Simulation summary

At the HSE06+D3(BJ) level, In4Se3S [No. 160] shows an average volume per atom of 27.4 Å^3/atom. At the MACE-MPA-0 (machine-learned potential) level, MoMn2Al [No. 225] shows an average volume per atom of 12.9 Å^3/atom. According to MACE-MPA-0 (machine-learned potential), V3PtN [No. 47] has an average volume per atom of 12.2 Å^3/atom. At the PET-OMat-S+D3(BJ) (machine-learned potential) level, KAuBr2 [No. 166] (remark: doubtful: it relaxed to a cell whose proportions differ from the given one's by over 8%) shows an average volume per atom of 42.9 Å^3/atom. According to HSE06+D3, SnI4 [No. 215] has an average volume per atom of 53.7 Å^3/atom. In the lab, SnI4 (Pa-3) shows a volume of 46.07 Å³/atom (diffraction). At the r2SCAN+D3(BJ) level, wurtzite BeO (uniaxially strained by +2% along [1-100]) shows an average volume per atom of 6.9 Å^3/atom. Experimentally, unstrained BeO (P63mc) has a volume of 6.90 Å³/atom (diffraction). At the MACE-MPA-0 (machine-learned potential) level, NaCaCdInBr6 [No. 146] shows an average volume per atom of 33.4 Å^3/atom. According to SevenNet-l3i5 (machine-learned potential), La3LuAu4O4 [No. 107] has an average volume per atom of 19.9 Å^3/atom.